Task: estimate the MACE-MPA-0+D3(BJ) (machine-learned potential) result for KBiHfTiO$_{6}$ (space group #216) (remark: without LO-TO splitting).
Answer: highest zone-center phonon frequency 847 cm-1

Task: estimate the PBEsol result for cubic perovskite CsHgF3 (space group Pm-3m) (-1.2% biaxial strain in the (001) plane) (remark: without LO-TO splitting).
Answer: highest zone-center phonon frequency 392 cm-1

Q: What does PBE give for the calcium ruthenium oxide CaRuO$_{3}$ (space group #140) (remark: doubtful; without LO-TO splitting)?
A: The highest zone-center phonon frequency is 770 cm-1.

Q: What does r2SCAN give for rock-salt BaO (space group Fm-3m) (at 4 GPa) (remark: without LO-TO splitting)?
A: The highest zone-center phonon frequency is 145 cm-1.
As measured, BaO (Fm-3m) at ambient pressure has a highest zone-centre phonon of 146 cm⁻¹ (infrared TO mode).

Task: estimate the GFN1-xTB (tight binding) result for the tantalum tungsten sulfide TaW$_{3}$S$_{8}$ (space group #187) (remark: without LO-TO splitting).
Answer: highest zone-center phonon frequency 448 cm-1

Task: estimate the PET-OMat-S+D3(BJ) (machine-learned potential) result for AsI3 (space group P63) (on the lattice of PI3) (remark: without LO-TO splitting).
Answer: highest zone-center phonon frequency 197 cm-1
In experiments on unstrained AsI3 (R-3), the highest zone-centre phonon is 216 cm⁻¹ (solid-state vibrational spectra).

Task: estimate the GFN1-xTB (tight binding) result for GeSi$_{3}$ (space group #160) (biaxially strained by +1.5% in the (0001) plane) (remark: without LO-TO splitting).
Answer: highest zone-center phonon frequency 418 cm-1
Experimentally, Si0.75Ge0.25 (diamond-type random alloy, Fd-3m) has a highest zone-centre phonon of 502 cm⁻¹ (film, 300 K, Raman scattering).

Task: estimate the PET-OMat-S (machine-learned potential) result for LaHg$_{2}$ intermetallic (space group #191) (remark: without LO-TO splitting).
Answer: highest zone-center phonon frequency 109 cm-1

Task: estimate the MACE-MPA-0 (machine-learned potential) result for the lanthanum cobalt titanium oxide La$_{2}$CoTiO$_{6}$ (space group #123) (remark: without LO-TO splitting).
Answer: highest zone-center phonon frequency 607 cm-1

Q: What does PET-OMAD-S (machine-learned potential) give for Ga7Sb6As (space group R3m) (remark: without LO-TO splitting)?
A: The highest zone-center phonon frequency is 243 cm-1.

Task: estimate the GFN1-xTB (tight binding) result for Sn$_{2}$GeSi (space group #156) (biaxially strained by -0.75% in the (0001) plane) (remark: without LO-TO splitting).
Answer: highest zone-center phonon frequency 359 cm-1

Q: What does PET-MAD-S 1.6 (machine-learned potential) give for SnGeC$_{4}$ (space group #156) (remark: without LO-TO splitting)?
A: The highest zone-center phonon frequency is 1176 cm-1.

Q: What does r2SCAN give for the zirconium hafnium oxide ZrHfO$_{4}$ (space group #14) (remark: without LO-TO splitting)?
A: The highest zone-center phonon frequency is 790 cm-1.

Q: What does PBE give for CoZrP2 (space group P4/nmm) (+3% uniaxial strain along [001]) (remark: without LO-TO splitting)?
A: The highest zone-center phonon frequency is 380 cm-1.

Task: estimate the PBEsol result for MgGeO$_{3}$ (space group #155) (remark: without LO-TO splitting).
Answer: highest zone-center phonon frequency 705 cm-1
As measured, MgGeO3 (R-3) has a highest zone-centre phonon of 719 cm⁻¹ (powder, 293 K, Raman spectroscopy).

Task: estimate the PBE result for half-Heusler MgAuSn (remark: without LO-TO splitting).
Answer: highest zone-center phonon frequency 195 cm-1

Q: What does MACE-MPA-0 (machine-learned potential) give for IrCo3Si4 (space group R3) (remark: without LO-TO splitting)?
A: The highest zone-center phonon frequency is 415 cm-1.

Task: estimate the PET-OMat-S (machine-learned potential) result for TiWRuCu (space group P4mm) (remark: without LO-TO splitting).
Answer: highest zone-center phonon frequency 277 cm-1

Task: estimate the r2SCAN result for the barium strontium titanium oxide BaSrTi$_{2}$O$_{6}$ (space group #38) (biaxially strained by +1.2% in the (001) plane) (remark: without LO-TO splitting).
Answer: highest zone-center phonon frequency 687 cm-1

Q: What does PET-OMat-S+D3(BJ) (machine-learned potential) give for WMoS$_{2}$Se$_{2}$ (space group #187) (-1% uniaxial deformation along [1$\bar{1}$00]) (remark: without LO-TO splitting)?
A: The highest zone-center phonon frequency is 422 cm-1.

Task: estimate the PBEsol result for rock-salt MgS (remark: without LO-TO splitting).
Answer: highest zone-center phonon frequency 244 cm-1
Measurements on MgS (Fm-3m) find a highest zone-centre phonon of 240 cm⁻¹ (infrared spectroscopy).

Q: What does PBE give for SnSiO$_{4}$ (space group #65) (+2.4% (001) biaxial strain, out-of-plane dimension fixed) (remark: without LO-TO splitting)?
A: The highest zone-center phonon frequency is 747 cm-1.

Task: estimate the PBEsol result for SnSiC$_{2}$ (space group #160) (biaxially strained by +2.4% in the (0001) plane) (remark: without LO-TO splitting).
Answer: highest zone-center phonon frequency 789 cm-1

Q: What does PBEsol give for the ruthenium silicide RuSi (space group #198) (fixed FeSi cell) (remark: without LO-TO splitting)?
A: The highest zone-center phonon frequency is 570 cm-1.

Q: What does PBEsol give for IrCoAl2 (space group Fm-3m) (remark: without LO-TO splitting)?
A: The highest zone-center phonon frequency is 361 cm-1.

Q: What does LDA give for MnFe (space group P4/mmm) (-3% biaxial strain in the (100) plane) (remark: doubtful; without LO-TO splitting)?
A: The highest zone-center phonon frequency is 222 cm-1.

Task: estimate the PBE result for MoCu intermetallic (space group #123) (remark: without LO-TO splitting).
Answer: highest zone-center phonon frequency 243 cm-1

Q: What does MACE-MPA-0 (machine-learned potential) give for the hafnium nickel germanide HfNiGe$_{5}$ (space group #123) (remark: without LO-TO splitting)?
A: The highest zone-center phonon frequency is 175 cm-1.

Task: estimate the LDA result for ZB InAs (biaxially strained by -1.6% in the (001) plane) (remark: without LO-TO splitting).
Answer: highest zone-center phonon frequency 220 cm-1
When unstrained InAs (F-43m) is measured, the highest zone-centre phonon is 214.8 cm⁻¹.

Q: What does PBE give for Hg2SeTe (space group P-4m2) (-4.5% uniaxial strain along [001]) (remark: without LO-TO splitting)?
A: The highest zone-center phonon frequency is 141 cm-1.

Task: estimate the PBE+D3(BJ) result for Tl2Ga2Se3Te (space group P3m1) (remark: without LO-TO splitting).
Answer: highest zone-center phonon frequency 237 cm-1

Q: What does PBE give for GaBNP (space group P3m1) (remark: without LO-TO splitting)?
A: The highest zone-center phonon frequency is 857 cm-1.